We ran DFT-r2SCAN on Sn3Hf5(21-30) (P63/mcm) and found that its electron work function is 4.49 eV. We ran r²SCAN with the gap of HSE06, with independent particles on barium zirconium borate (R-3c) and found that its maximum refractive index over all polarization directions at a wavelength of 633 nm is 1.82. We ran DFT-HSE06 on strontium yttrium tantalate (P21/c) and found that its theoretical minimum direct band gap is 5.55 eV, its ρ_calc is 6.40 g cm⁻³ and its E_compound − E_competing phases is -36 meV/atom. Experiment gives Sr2YTaO6 (P21/c) an optical gap of 4.7 eV (at room temperature, from the onset of optical absorption). When Cs6HfS4 (P63mc) is calculated with r²SCAN+rVV10, the atomic volume is 40.1 Å^3/atom. We ran DFT-r2SCAN on MgYb2S4 (Fd-3m) (remark: the magnetic order is undecided) and found that its net spin moment is 0.00 μB/atom. We ran Boltzmann equation in r²SCAN on α-trisilicon tetranitride (P31c) (temperature: 300, grain: 1) and found that its average lattice thermal conductivity at 300 K from the Boltzmann transport equation with r2SCAN is 154.26 W/mK, its smallest principal value of the lattice thermal conductivity tensor at 300 K from the Boltzmann transport equation with r²SCAN is 139.74 W/mK, its r2SCAN Boltzmann-transport lattice thermal conductivity anisotropy (highest/lowest direction) at 300 K is 1.31, its average phonon linewidth-to-frequency ratio at 300 K from the Boltzmann transport equation with r2SCAN is 0.17 %, its r2SCAN BTE coherent share of κ_lat at 300 K is 0.37 % and its average lattice thermal conductivity at 300 K for a grain size of 1 nm (BTE, r2SCAN) is 2.09 W/mK. In experiments on it, the thermal conductivity is 59 W/(m K) (300 K). We ran r²SCAN with independent particles and r²SCANh's gap, at long wavelengths on Li2Ta4O11 (R-3c) (gap: own, wavelength: 589, thickness: 500) and found that its zero-frequency IPA refractive index n(0) is 2.10 and its IPA birefringence Δn(0) in the static limit is 0.067. When Al2ZnGeN4 (I-42m) is calculated with AMSET without the carriers' screening of phonons (r²SCAN's bands fitted to HSE06's, with spin-orbit coupling), the POP share of the total electron scattering rate at 900 K (pure crystal) is 96 %, the AMSET n-type PF_best/PF_worst at 900 K and the optimal doping for the best axis is 1.0, the peak n-type thermoelectric power factor S²σ at 900 K along the most favorable axis, from AMSET is 6.8 μW/(cm K²), the electrical conductivity at an electron concentration of 10¹⁹ cm⁻³ and 900 K (AMSET) is 52 S/cm and the μe (n = 10¹⁹ cm⁻³, 900 K, AMSET) is 32 cm2/V·s. When the (104) surface of Mg4CuIn3 (P4/mmm) is calculated with DFT-r2SCAN, the electron work function is 3.86 eV. We ran DFT-HSE06 on Cd2PI (I-42d) and found that its theoretical minimum direct band gap is 1.99 eV. When (H3O)2TiF6 (P321) is calculated with HSE06 with spin-orbit coupling, the valence-band-edge valley splitting calculated with HSE06 is 0.000 meV, the Rashba contribution to the spin texture at the conduction band edge (HSE06) is 0.00 % and the Rashba-like share of the spin pattern at the top of the valence band (HSE06 hybrid functional) is 0.00 %. We ran DFT-r2SCAN on Na2In2GeS6 (Cc) and found that its ρ_calc is 3.17 g cm⁻³, its E_compound − E_competing phases is -11 meV/atom and its cohesion energy is 3.52 eV per atom. As measured, Na2In2GeS6 (Cc) has a density of 3.255 g/cm³ (monoclinic, from X-ray cell).